Calculations on O substituting for F (next to 1 Fe and 2 Mg) in MgFeF4 (C2/c) (1 in 16) with mTASK yield a theoretical widest band gap in the vicinity of the Fermi level of 2.465 eV and a theoretical energy gap between occupied and unoccupied states of 0.018 eV.

Experimentally, undoped Sr2SnO4 (Cmce) has an optical gap of 4.6 eV (roughly, at an unstated temperature, by optical absorption). With RS-DDH, we obtain for Mn substituting for Sn in Sr2SnO4 (Cmce) (1 in 4) a theoretical widest band gap in the vicinity of the Fermi level of 4.675 eV, a theoretical energy gap between occupied and unoccupied states of 4.675 eV, a net magnetic moment of the simulation cell (spin only) of 3 Bohr magnetons and a highest spin magnetic moment among all atomic sites of 2.777 Bohr magnetons.

Calculations on the Mg(Sc) defect in ScIn2AlN4 (#38) (1/4 substitution) with HSE06 yield a theoretical widest band gap in the vicinity of the Fermi level of 1.914 eV, a theoretical energy gap between occupied and unoccupied states of 0.000 eV, a net magnetic moment of the simulation cell (spin only) of 1 Bohr magnetons and a highest spin magnetic moment among all atomic sites of 0.145 Bohr magnetons.

With CAM-B3LYP, we obtain for the Hg(Ag) defect in Sr2AgO2Br (#166) (1/4 substitution) (remark: doubtful) a theoretical widest band gap in the vicinity of the Fermi level of 4.039 eV.

When undoped CuAlCl4 (P-42c) is measured, the optical gap is 4.3 eV (powder, diffuse reflectance edge). Calculations on the Ge(Al) defect in CuAlCl4 (copper(I) tetrachloroaluminate) (#82) (1/5 substitution) with HSE06 yield a theoretical widest band gap in the vicinity of the Fermi level of 2.543 eV, a theoretical energy gap between occupied and unoccupied states of 1.128 eV, a net magnetic moment of the simulation cell (spin only) of 1 Bohr magnetons and a highest spin magnetic moment among all atomic sites of 0.218 Bohr magnetons.

Calculations on a neutral F vacancy in Rb2SiH5F (I4mm) (36-atom cell) with r²SCAN yield a theoretical widest band gap in the vicinity of the Fermi level of 2.006 eV and a theoretical energy gap between occupied and unoccupied states of 0.891 eV.

Calculations on ZnN6 (#5) with DSH yield a theoretical widest band gap in the vicinity of the Fermi level of 7.386 eV and a theoretical energy gap between occupied and unoccupied states of 7.386 eV.

Calculations on a neutral O vacancy (next to 2 Ir and 4 Li) in Li3IrO4 (P-1) (32-atom cell) with M06-SX (remark: doubtful) yield a theoretical widest band gap in the vicinity of the Fermi level of 1.693 eV.

As measured, undoped CoAsS (cobaltite, Pca21) has a band gap of 0.5 eV. With GGA-PBEsol, we obtain for the Se(As) defect in CoAsS (cobalt sulfarsenide) (#198) (1/8 substitution) a theoretical widest band gap in the vicinity of the Fermi level of 0.772 eV and a theoretical energy gap between occupied and unoccupied states of 0.000 eV.

Calculations on the Te(I) defect in ICl (iodine monochloride) (#63) (1/16 substitution) with r2SCAN+rVV10 yield a theoretical widest band gap in the vicinity of the Fermi level of 0.670 eV and a theoretical energy gap between occupied and unoccupied states of 0.670 eV.

With r²SCAN, we obtain for the neutral H(i) defect in BaZrGeO5 (#15) (periodic cell with 32 atoms) a theoretical widest band gap in the vicinity of the Fermi level of 4.331 eV and a theoretical energy gap between occupied and unoccupied states of 0.000 eV.

With HISS, we obtain for Mg2AlBiO6 (R3) a theoretical widest band gap in the vicinity of the Fermi level of 3.832 eV and a theoretical energy gap between occupied and unoccupied states of 3.825 eV.

Calculations on a neutral Pt vacancy (8-fold site) in Nb4Pt5Sn5 (I-4) (28-atom cell) with DD-r2SCANH yield a theoretical widest band gap in the vicinity of the Fermi level of 0.837 eV and a theoretical energy gap between occupied and unoccupied states of 0.837 eV.

As measured, undoped Lu2Si2O7 (C2/m) has an optical gap of 7.15 eV (10 K, exciton peak in synchrotron VUV luminescence excitation). Calculations on N substituting for O (site 5 of 5) in Lu2Si2O7 (P21/m) (1 in 28) with HISS (remark: doubtful) yield a theoretical widest band gap in the vicinity of the Fermi level of 3.991 eV.

Calculations on MgZn3Sn2SO7 (#8) (close dopant pair) with HSE06 (remark: doubtful: the cells may differ in a second way, such as a distortion that only some of them made, so their differences needn't come from the stated change) yield a theoretical widest band gap in the vicinity of the Fermi level of 2.529 eV and a theoretical energy gap between occupied and unoccupied states of 2.529 eV.

Calculations on ordered Hg0.25Zn0.75Se (#31) with GGA-PBEsol yield a theoretical widest band gap in the vicinity of the Fermi level of 0.597 eV and a theoretical energy gap between occupied and unoccupied states of 0.597 eV.

Calculations on the B(C) defect (site 4 of 5) in GeC (germanium carbide) (#156) (1/15 substitution) with LDA yield a theoretical widest band gap in the vicinity of the Fermi level of 1.539 eV and a theoretical energy gap between occupied and unoccupied states of 0.000 eV.

With GGA-PBEsol, we obtain for the Se(Bi) defect in RbMgBi (#129) (1/8 substitution) a theoretical widest band gap in the vicinity of the Fermi level of 0.301 eV and a theoretical energy gap between occupied and unoccupied states of 0.000 eV.

Calculations on Ga substituting for Pb (next to 3 S and 3 Se) in Pb4S2SeTe (R-3m) (1 in 16) with OFR2 yield a theoretical widest band gap in the vicinity of the Fermi level of 0.494 eV and a theoretical energy gap between occupied and unoccupied states of 0.000 eV.

With HSE06, we obtain for Pb substituting for Na (site 1 of 2) in KNa2LaCl6 (R3) (1 in 6) a theoretical widest band gap in the vicinity of the Fermi level of 3.352 eV, a theoretical energy gap between occupied and unoccupied states of 1.771 eV, a net magnetic moment of the simulation cell (spin only) of 1 Bohr magnetons and a highest spin magnetic moment among all atomic sites of 0.316 Bohr magnetons.

Measurements on HgTe (phase not stated) find a band gap of 0.0 eV (zero-gap material). Calculations on HgTe (P3221) with HSE06 yield a theoretical widest band gap in the vicinity of the Fermi level of 1.338 eV and a theoretical energy gap between occupied and unoccupied states of 1.338 eV.

Experimentally, HfS3 (P21/m) has a band gap of 2.45 eV (monoclinic P2_1/m, single crystal, UV-VIS absorption). With LDA, we obtain for HfS3 (P21/m) a theoretical widest band gap in the vicinity of the Fermi level of 0.918 eV and a theoretical energy gap between occupied and unoccupied states of 0.918 eV.

With HSE06, we obtain for SrCuTaS4 (#11) a theoretical widest band gap in the vicinity of the Fermi level of 2.994 eV and a theoretical energy gap between occupied and unoccupied states of 2.994 eV.

Measurements on ScVO4 (I41/amd) find an optical gap of 3.49 eV (77 K, lowest band of the luminescence excitation spectrum). Calculations on scheelite-type scandium vanadate with HSE12s yield a theoretical widest band gap in the vicinity of the Fermi level of 4.272 eV and a theoretical energy gap between occupied and unoccupied states of 4.272 eV.

Calculations on the Ti(Y) defect in YSc2InN4 (#12) (1/4 substitution) with HSE06 yield a theoretical widest band gap in the vicinity of the Fermi level of 1.607 eV and a theoretical energy gap between occupied and unoccupied states of 0.000 eV.

As measured, Sb2SeTe2 (R-3m) has a band gap of 0.34 eV (296 K, optical transmission). With evGW0@r2SCAN, we obtain for tetradymite-type Sb2SeTe2 (R-3m) a theoretical widest band gap in the vicinity of the Fermi level of 0.314 eV and a theoretical energy gap between occupied and unoccupied states of 0.314 eV.

With HSE06, we obtain for the neutral Va(Cu) defect in Rb2KCu3As2 (#166) (periodic cell with 32 atoms) a theoretical widest band gap in the vicinity of the Fermi level of 0.895 eV, a theoretical energy gap between occupied and unoccupied states of 0.017 eV, a net magnetic moment of the simulation cell (spin only) of 1 Bohr magnetons and a highest spin magnetic moment among all atomic sites of 0.164 Bohr magnetons.

Calculations on RbGeO6I (#149) with LDA yield a theoretical widest band gap in the vicinity of the Fermi level of 2.600 eV and a theoretical energy gap between occupied and unoccupied states of 2.600 eV.

With HSE06, we obtain for the P(N) defect (next to 1 Ge, 1 Hf and 2 Si) in HfGe3Si2N8 (#12) (1/16 substitution) a theoretical widest band gap in the vicinity of the Fermi level of 1.296 eV and a theoretical energy gap between occupied and unoccupied states of 1.296 eV.

With HSE06+D3(BJ), we obtain for the neutral Bi(Te) defect (site 4 of 4) in BiTe2 (#12) (periodic cell with 36 atoms) a theoretical widest band gap in the vicinity of the Fermi level of 0.552 eV and a theoretical energy gap between occupied and unoccupied states of 0.000 eV.

Measurements on Sc0.20Al0.80N (wurtzite, P63mc) find a band gap of 5.4 eV (film, optical absorption). With DD-PBE0, we obtain for ScAl4N5 (I-4m2) a theoretical widest band gap in the vicinity of the Fermi level of 4.273 eV and a theoretical energy gap between occupied and unoccupied states of 4.273 eV.

Experiment gives CuGaTe2 (I-42d) a band gap of 1.23 eV (chalcopyrite). With GW (G₀W₀@r2SCAN), we obtain for chalcopyrite CuGaTe2 (I-42d) a theoretical widest band gap in the vicinity of the Fermi level of 1.014 eV and a theoretical energy gap between occupied and unoccupied states of 1.014 eV.